Computed values

At the MS0 level, AgCu (#129) (remark: doubtful: it relaxed to a cell whose proportions differ from the given one's by over 8%) shows a mean density of states in a window of roughly ±0.2 eV centred on EF of 0.287 states/eV per atom and a mean Fermi velocity ⟨vF⟩ of 9.781 10⁵ m/s.

At the evGW0@PBEsol level, Mg2O7SrTi2 (#44) shows a calculated minimum direct band gap of 5.501 eV.

According to EAM (force field), Ti4AuAg (Cmmm) (remark: doubtful: it relaxed to a cell whose proportions differ from the given one's by over 8%) has a lowest optical phonon frequency at Γ (imaginary shown as negative) of 92.73 1/cm.

According to PBEsol, Ag3AuTa6 (#38) has a polycrystalline longitudinal elastic wave velocity vl of 4.302 km s⁻¹, a transverse sound velocity vt of the polycrystalline aggregate of 2.167 km s⁻¹ and an elastic-constant Debye temperature TD of 280.4 K.

At the HSE06 level, L12 Pt3Sn (Pm-3m) (+2% biaxial strain in the (001) plane) shows a lowest optical phonon frequency at Γ (imaginary shown as negative) of 76.84 1/cm.

At the MACE-MPA-0 (machine-learned potential) level, Ca2Si3 (#71) shows a bulk modulus B of 63 GPa.

According to rMS-RPBEl, 1T-HfTe2 (#164) (at 1.5 GPa) has a mean density of states in a window of roughly ±0.2 eV centred on EF of 0.277 states/eV per atom and a mean Fermi velocity ⟨vF⟩ of 4.669 10⁵ m/s.

At the PBEsol level, TiHfIr2 (P4/mmm) (on the lattice of ScHfIr2) shows a mean nearest-neighbour distance of 2.742 Å and a mean distance d_avg of the 14 nearest atoms from the Ti site of 2.916 Å.

At the r2SCAN level, GeRh4SiTi2 (#65) (+1.5% biaxial strain in the (001) plane) shows a cell volume per atom of 14.1 Å³ per atom.

According to PBEsol, BaCuLaSe4 (#107) has a mean density of states in a window of roughly ±0.2 eV centred on EF of 0.259 states/eV per atom, a Hill shear modulus of 27.44 GPa, an aggregate Young's modulus Y (VRH) of 72.23 GPa, a second-order elastic constant C11 of 99.52 GPa, a second-order elastic constant C12 of 56.69 GPa and a second-order elastic constant C13 of 40.70 GPa.

At the r2SCAN level, MgO4S (#31) shows a bulk modulus B of 86 GPa. In the lab, MgO4S (Cmcm) shows a bulk modulus of 64.11 GPa (neutron powder diffraction to 6.4 GPa at room temperature).

According to rMS-RPBEl, TaRu3Co2 (P-6m2) has a calculated bandgap energy of 0.00 eV.

According to HSE06, HgMgTe3Zn (#8) has a calculated minimum direct band gap of 1.642 eV.

According to MACE-MPA-0 (machine-learned potential), AsCd2O6Y (#146) has a cell volume per atom of 12.6 Å³ per atom.

At the BEEF-vdW level, GePtZr (#11) shows a mean density of states in a window of roughly ±0.2 eV centred on EF of 0.587 states/eV per atom.

At the PBEsol level, Ga2N (I41/amd) shows a mean density of states in a window of roughly ±0.2 eV centred on EF of 0.539 states/eV per atom.